DFT results

Task: estimate the r²SCAN result for La6O8Se (R-3).
Answer: vibrational contribution to the free energy at 50 K 43 meV per atom, vibrational contribution to the free energy at 100 K 40 meV per atom, vibrational contribution to the free energy at 200 K 25 meV per atom, vibrational contribution to the free energy at 298 K 1 meV per atom, vibrational contribution to the free energy at 600 K -115 meV per atom and vibrational contribution to the free energy at 1000 K -326 meV per atom

Task: estimate the r²SCAN result for LiNbO3-type ZnSnO3 (R3c) (calculated at 600 K).
Answer: κ_lat 3.8 W/(m K), monoisotopic lattice thermal conductivity 3.8 W/(m K), lattice thermal conductivity including grain-boundary scattering (100 nm grains) 2.9 W/(m K), lattice heat diffusivity 1.1 mm²/s, isochoric heat capacity per unit volume 3.43 MJ/(m³ K) and heat-capacity-weighted anharmonic linewidth-to-frequency ratio in percent 5.2

Q: What does HSE06 give for BaGa2Te2Se2 (Cccm)?
A: The high-frequency dielectric constant ε_∞ is 6.23, the real part of the refractive index is 2.50, the optical birefringence is 0.448, the below-bandgap Fresnel reflectance is 0.183 and the electronic contribution to the polarizability is 34.1 Å³ per formula unit.

Q: What does PBEsol give for Ti3P-type Nb3Si (P4_2/n)?
A: The electron-phonon coupling strength is 0.40, the partial λ of the lowest three phonon branches relative to λ_tot is 9 %, the superconducting critical temperature T_c is 0.31 K, the anisotropic T_c is 0.29 K, the McMillan superconducting critical temperature is 0.35 K and the critical temperature T_c estimated with the Allen–Dynes equation is 0.35 K.
Measurements on it find a superconducting temperature of 0.3 K (Ti3P type).

Q: What does r²SCAN give for KEuSiS4 (P2_1) (calculated at 300 K)?
A: The frequency at which the normalised accumulated lattice thermal conductivity reaches 50% is 29 cm^-1 and the frequency at which the normalised accumulated lattice thermal conductivity reaches 90% is 59 cm^-1.

Q: What does r²SCAN give for NdMgSi2 (I4_1/amd)?
A: The average on-site harmonic force constant for neodymium is 99 N/m, the average on-site harmonic force constant for magnesium is 81 N/m and the average on-site harmonic force constant for silicon is 140 N/m.

Task: estimate the r2SCAN+rVV10 and r2SCAN result for ZnInAlTe3Se (P1) (remark: signs depend on the cell's orientation).
Answer: piezoelectric strain coefficient d21 0.8 pC/N, piezoelectric strain coefficient d22 -1.4 pC/N, piezoelectric strain coefficient d23 0.4 pC/N, piezoelectric strain coefficient d24 0.6 pC/N, piezoelectric strain coefficient d25 -4.2 pC/N and piezoelectric strain coefficient d26 -0.3 pC/N

Task: estimate the r2SCAN+rVV10 result for zinc-blende MnTe (remark: without LO-TO splitting).
Answer: highest Γ-point phonon frequency 191 cm^-1
When MnTe (F-43m) is measured, the highest zone-centre phonon is 190 cm⁻¹ (film, 17 K, Raman scattering).